DFT results

We ran DFT (PBEsol) on a nanosheet of NiClBr and found that its a-axis lattice constant is 3.513 angstrom, its mean NN distance is 2.413 angstrom and its thickness excluding van der Waals radii is 2.671 angstrom.
When Sb2WO6 in Aea2 (-3% biaxial strain in the (001) plane) is calculated with DFT-LDA, the a-axis lattice constant is 5.131 angstrom, the lattice parameter b is 16.07 angstrom, the lattice parameter c is 5.478 angstrom, the ρ_calc is 7.694 g/cm3, the mean NN distance is 1.919 angstrom and the d_min(W–first shell) is 1.792 angstrom. Measurements on unstrained Sb2WO6 (tungstibite, P21212) find a density of 6.9 g/cm³ (single crystal).
When Ba3CrN3 in P63/m (at 5 GPa) is calculated with DFT (PBE), the a-axis lattice constant is 7.983 angstrom, the lattice parameter c is 5.432 angstrom, the ρ_calc is 5.606 g/cm3, the mean NN distance is 2.171 angstrom and the average Ba-site bond length (5 nearest neighbors) is 2.855 angstrom. Measurements on Ba3CrN3 (P63/m) at ambient pressure find a = 8.201, c = 5.497 Å (single crystal, single-crystal X-ray diffraction).
When LuBiAl2O6 in R3 ((0001) in-plane biaxial strain of +2.4%) is calculated with DFT (PBE), the a-axis lattice constant is 5.470 angstrom, the lattice parameter c is 13.03 angstrom, the ρ_calc is 7.878 g/cm3, the mean NN distance is 2.016 angstrom, the d_min(Al–first shell) is 1.917 angstrom and the longest Al–neighbour distance in the first coordination sphere is 2.014 angstrom.
We ran DFT (PBE) on Ag2GaAl3 in Pmmm (at 3 GPa) and found that its a-axis lattice constant is 4.183 angstrom, its lattice parameter b is 3.367 angstrom, its lattice parameter c is 8.086 angstrom, its ρ_calc is 5.344 g/cm3, its mean NN distance is 2.642 angstrom and its average Ag-site bond length (8 nearest neighbors) is 2.797 angstrom.
We ran DFT (PBE) on AgAl3 in P4/mmm ((001) in-plane biaxial strain of -3%) and found that its a-axis lattice constant is 2.802 angstrom, its lattice parameter c is 8.156 angstrom, its ρ_calc is 4.897 g/cm3, its mean NN distance is 2.802 angstrom, its d_min(Al–first shell) is 2.802 angstrom and its longest Al–neighbour distance in the first coordination sphere is 2.857 angstrom.
We ran DFT (PBEsol) on BaCuF4 in Cmc21 and found that its a-axis lattice constant is 4.344 angstrom, its lattice parameter b is 13.96 angstrom, its lattice parameter c is 5.579 angstrom, its ρ_calc is 5.437 g/cm3, its mean NN distance is 2.089 angstrom and its d_min(Cu–first shell) is 1.923 angstrom. When it is measured, a = 4.476, b = 13.972, c = 5.551 Å (on the paper's own axes).
We ran PBE+U on CdFeCoO4 in Imma and found that its a-axis lattice constant is 6.063 angstrom, its lattice parameter b is 6.162 angstrom and its lattice parameter c is 8.640 angstrom.
When lead(II) zirconate in Pbam is calculated with r2SCAN meta-GGA, the a-axis lattice constant is 5.915 angstrom, the lattice parameter b is 11.83 angstrom, the lattice parameter c is 8.226 angstrom, the ρ_calc is 7.997 g/cm3, the mean NN distance is 2.156 angstrom and the shortest Pb nearest-neighbor distance is 2.422 angstrom. When it is measured, a = 4.15 Å (perovskite pseudocell, c/a 0.988, on the paper's own axes) and the density is 8.3 g/cm³.
We ran DFT (PBE) on L12 lanthanum tristannide in Pm-3m and found that its a-axis lattice constant is 4.815 angstrom, its ρ_calc is 7.366 g/cm3 and its mean NN distance is 3.404 angstrom. In experiments on it, a = 4.774 Å (quoted from Gambino et al.).
We ran DFT (PBE) on LuGaSn in Imma and found that its a-axis lattice constant is 5.267 angstrom, its lattice parameter b is 6.693 angstrom, its lattice parameter c is 7.933 angstrom, its ρ_calc is 8.632 g/cm3 and its mean NN distance is 2.889 angstrom.
When cubic strontium molybdenum trioxide in Pm-3m is calculated with DFT (PBEsol), the a-axis lattice constant is 3.950 angstrom, the ρ_calc is 6.241 g/cm3 and the mean NN distance is 2.138 angstrom. When SrMoO3 (Pm-3m) is measured, a = 3.976 Å (cubic perovskite, X-ray powder diffraction) and the density is 6.12 g/cm³ (perovskite, from unit-cell volume).
When ReMoO6 in Pmm2 (-4.5% [010] uniaxial strain) is calculated with DFT (PBEsol), the a-axis lattice constant is 3.775 angstrom, the lattice parameter b is 7.207 angstrom, the lattice parameter c is 3.884 angstrom, the ρ_calc is 5.941 g/cm3, the mean NN distance is 1.812 angstrom and the d_min(Mo–first shell) is 1.733 angstrom.
We ran DFT (PBE) on RbInZr2O6 in I-42m (at 2 GPa) and found that its a-axis lattice constant is 5.714 angstrom, its lattice parameter c is 8.304 angstrom, its ρ_calc is 5.864 g/cm3, its mean NN distance is 2.192 angstrom, its d_min(Rb–first shell) is 2.837 angstrom and its longest Rb–neighbour distance in the first coordination sphere is 3.123 angstrom.
We ran r2SCAN meta-GGA on TaW6 in C2/m and found that its a-axis lattice constant is 10.08 angstrom, its lattice parameter b is 3.182 angstrom, its lattice parameter c is 7.122 angstrom, its ρ_calc is 18.86 g/cm3, its mean NN distance is 2.740 angstrom and its conventional unit-cell parameter β is 98.12 °.
We ran r2SCAN meta-GGA on cubic potassium chlorostannate and found that its a-axis lattice constant is 9.998 angstrom, its ρ_calc is 2.722 g/cm3 and its mean NN distance is 2.684 angstrom. Experiment gives K2SnCl6 (Fm-3m) a = 9.98 Å (K2PtCl6 type) and a density of 2.687 g/cm³ (specific gravity).
We ran DFT (PBE) on K2NaCl3 in I4/mmm and found that its a-axis lattice constant is 4.382 angstrom, its lattice parameter c is 18.32 angstrom, its ρ_calc is 1.960 g/cm3, its mean NN distance is 2.968 angstrom, its d_min(Na–first shell) is 2.901 angstrom and its longest Na–neighbour distance in the first coordination sphere is 3.098 angstrom.
We ran DFT (PBEsol) on SnGeSc2Sb2S8 in C222 (+1.5% biaxial strain in the (001) plane) and found that its a-axis lattice constant is 7.704 angstrom, its lattice parameter b is 10.87 angstrom, its lattice parameter c is 7.513 angstrom, its ρ_calc is 4.125 g/cm3, its mean NN distance is 2.595 angstrom and its d_min(Ge–first shell) is 2.602 angstrom.
When Ta3CN2 in Amm2 is calculated with DFT (PBEsol), the a-axis lattice constant is 5.821 angstrom, the lattice parameter b is 8.996 angstrom, the lattice parameter c is 5.250 angstrom, the ρ_calc is 14.08 g/cm3, the mean NN distance is 2.081 angstrom and the d_min(N–first shell) is 2.034 angstrom.
We ran r2SCAN meta-GGA on antifluorite diberyllium carbide (-0.75% [111] uniaxial strain) and found that its a-axis lattice constant is 4.313 angstrom, its ρ_calc is 2.487 g/cm3, its mean NN distance is 1.856 angstrom, its d_min(Be–first shell) is 1.856 angstrom, its longest Be–neighbour distance in the first coordination sphere is 1.871 angstrom and its strain averaged over the two transverse directions is 0.088 %. When unstrained Be2C (CaF2 type, Fm-3m) is measured, a = 4.33 Å. When unstrained Be2C (antifluorite, Fm-3m) is measured, the density is 2.43 g/cm³.
When In3Ga2P3As2 in R3m is calculated with DFT (PBEsol), the a-axis lattice constant is 4.092 angstrom, the lattice parameter c is 50.30 angstrom, the ρ_calc is 4.963 g/cm3 and the mean NN distance is 2.455 angstrom.
We ran DFT-LDA on SnSi4C3Ge2 in R3m (at 8 GPa) and found that its a-axis lattice constant is 3.374 angstrom, its lattice parameter c is 43.09 angstrom, its ρ_calc is 4.835 g/cm3, its mean NN distance is 1.988 angstrom, its d_min(Si–first shell) is 1.836 angstrom and its longest Si–neighbour distance in the first coordination sphere is 2.273 angstrom.
We ran r2SCAN meta-GGA on Si2GeSn in P-4m2 ((110) in-plane biaxial strain of -1%) and found that its a-axis lattice constant is 4.077 angstrom, its lattice parameter c is 5.742 angstrom, its ρ_calc is 4.307 g/cm3, its mean NN distance is 2.464 angstrom, its d_min(Sn–first shell) is 2.557 angstrom and its longest Sn–neighbour distance in the first coordination sphere is 2.557 angstrom.
When monoclinic rubidium tantalate in C2/m (+3.6% [010] uniaxial strain) is calculated with DFT (PBEsol), the a-axis lattice constant is 9.496 angstrom, the lattice parameter b is 8.822 angstrom, the lattice parameter c is 8.041 angstrom, the ρ_calc is 6.226 g/cm3, the mean NN distance is 2.094 angstrom and the d_min(O–first shell) is 1.823 angstrom. In experiments on RbTaO3 (C2/m), a = 9.589, b = 8.505, c = 8.135 Å (X-ray diffraction, on the paper's own axes).